compound & symmetry & case & functional & remark & result & experiment \\
\hline
TaW2MoSi8 & P2/m & - & PBE & - & volume 13.9 Å³ per atom & - \\
zincblende aluminum antimonide & - & - & LDA & - & calculated minimum direct energy gap 1.726 eV & smallest direct gap = 2.22 eV (zincblende, 298 K, electroreflectance) \\
Cu$_{3}$Mn & Cmmm, No. 65 & +1.5% strain along [010], no Poisson relaxation & PBE & not the ground state & net spin moment 0.92 Bohr magnetons per atom & - \\
cubic SrTiO3 & Pm-3m & +1.5% biaxial strain in the (001) plane & PBE & - & lowest zone-centre optic mode frequency (negative when imaginary) -206.6 cm-1; orientationally averaged electronic relative permittivity ε$_{r}$,∞ 6.402 & unstrained SrTiO3 (perovskite, Pm-3m): electronic permittivity = 5.2 \\
ordered Cd$_{0.25}$Zn$_{0.75}$S$_{0.5}$Se$_{0.5}$ & P3m1, No. 156 & -3.6% equibiaxial strain in (0001) & SevenNet-l3i5 (machine-learned potential) & - & total energy per atom referenced to zero strain 20.37 meV per atom; direction-averaged in-plane stress σ$_{ip}$ (positive for tension) -4.073 GPa & - \\
ordered VS$_{1.5}$Se$_{0.5}$ & - & sheet & HSEsol & - & maximum local spin moment 1.155 μ_B & - \\
zincblende gallium arsenide & F$\bar{4}$3m, No. 216 & uniaxial [110] strain of +1% & PBEsol0 & doubtful: the step to a band edge, which was taken from another method's bands, may not hold here & calculated bandgap 1.41 eV & unstrained GaAs (sphalerite, F-43m): band gap = 1.43 eV (at Γ) \\
Ag$_{2}$CuLiLu$_{4}$S$_{8}$ & Cm, No. 8 & - & PBEsol & - & calculated minimum direct energy gap 1.758 eV & - \\
trigonal barium disilicide & P$\bar{3}$m1, No. 164 & under 2 GPa pressure & PET-OMAD-S (machine-learned potential) & - & volume 23.7 Å³ per atom & BaSi2 (P-3m1) at ambient pressure: volume = 25.20 Å³/atom (diffraction) \\
AlBPSb & R3m, No. 160 & at the lattice parameters of GaBPSb & PBEsol+D3(BJ) & without LO-TO splitting & highest-frequency Γ mode without LO–TO splitting 714 cm-1 & - \\
Ru$_{2}$TaTi & P4/mmm, No. 123 & uniaxial [001] strain of +1% & PBE & - & volume 15.3 Å³ per atom & - \\
ordered Ga$_{0.75}$Al$_{0.25}$N & Pm, No. 6 & uniaxial [010] strain of +2.4% & GFN1-xTB (tight binding) & - & total energy per atom referenced to zero strain 3.242 meV per atom; uniaxial stress (tension positive) 3.369 GPa & - \\
ThSi & Pm-3m & - & r2SCAN & - & DOS within ~0.2 eV of E$_{F}$ 1.327 states/eV per atom; average v$_{F}$ 3.781 10⁵ m/s; relative energy E$_{rel}$ (reference: Pnma structure) 349.0 meV per atom & - \\
Ti2CS2 & I4/mmm & at 8 GPa & PBE+D3(BJ) & - & volume 14.6 Å³ per atom & - \\
ordered Ta$_{0.5}$Nb$_{0.5}$W$_{2.5}$Mo$_{0.5}$ & R3m, No. 160 & -1.6% equibiaxial strain in (0001) & r2SCAN & - & total energy per atom referenced to zero strain 11.71 meV per atom; direction-averaged in-plane stress σ$_{ip}$ (positive for tension) -7.059 GPa & - \\
MgCdZn2Se4 & Pm & - & PBE & - & enthalpy of formation -0.81 eV atom⁻¹ & - \\
O$_{4}$TaTi & I$\bar{4}$m2, No. 119 & - & MACE-MPA-0 (machine-learned potential) & - & C$_{44}$ 34.07 GPa; isotropic Poisson ratio (VRH) 0.422 & - \\
AgMn$_{3}$N & P$\bar{4}$m2, No. 115 & - & PBE & - & unit cell dimension a 4.009 angstrom; lattice parameter c 3.884 angstrom; ρ$_{calc}$ 7.625 g/cm^3; mean nearest-neighbour (NN) spacing 2.126 angstrom & - \\
C$_{2}$SrV$_{2}$ & P4mm, No. 99 & FM & RPBE & - & DOS within ~0.4 eV of E$_{F}$ 0.688 states/eV per atom; spin polarisation in the vicinity of the Fermi level -2.00 %; maximum local spin moment 0.202 μ_B & - \\
lanthanum lutetium oxide & P3m1, No. 156 & - & LDA (VWN) & doubtful & hole effective mass (harmonic mean over directions) 1.147 m_e & - \\
MnPbSe$_{2}$ & I4$_{1}$/amd, No. 141 & - & PW91 & - & net spin moment 0.00 Bohr magnetons per atom & - \\
C$_{5}$Hf$_{2}$Nb$_{2}$V & R3m, No. 160 & - & PET-MAD-S 1.6 (machine-learned potential) & - & G$_{VRH}$ 171.1 GPa; Hill-averaged Young's modulus 416.7 GPa; C$_{11}$ 467.1 GPa; C$_{12}$ 131.4 GPa; C$_{13}$ 142.2 GPa; C$_{33}$ 451.4 GPa & - \\
cubic lanthanum cobaltite & Pm$\bar{3}$m, No. 221 & under 1.5 GPa pressure & r2SCAN & - & DOS within ~0.2 eV of E$_{F}$ 0.737 states/eV per atom; spin polarisation in the vicinity of the Fermi level -78.00 %; maximum local spin moment 1.339 μ_B & - \\
CaGaO$_{4}$Y & I4mm, No. 107 & - & PBE & - & volume 12.3 Å³ per atom & - \\